Y₃MoO₆ [R-3]; r²SCAN; B0 160 GPa
Zr₅NiSb₃ [P6₃/mcm]; PBEsol; B0 130 GPa
Li₂CdSiO₄ [Pnma]; r²SCAN; B0 89 GPa
wurtzite GaP [P63mc]; PBEsol; B0 85 GPa [experimental value: GaP (F-43m): bulk modulus = 88.7 GPa]
Hf2Zr2C3 [C2/c]; r²SCAN; B0 183 GPa
TiTa₂Fe₈Al [R3m]; r²SCAN; B0 171 GPa
Dy₂Fe₁₇C₃ [R-3m]; r²SCAN; B0 154 GPa
FeAs₂O₆ [P-31m]; r2SCAN+U; B0 163 GPa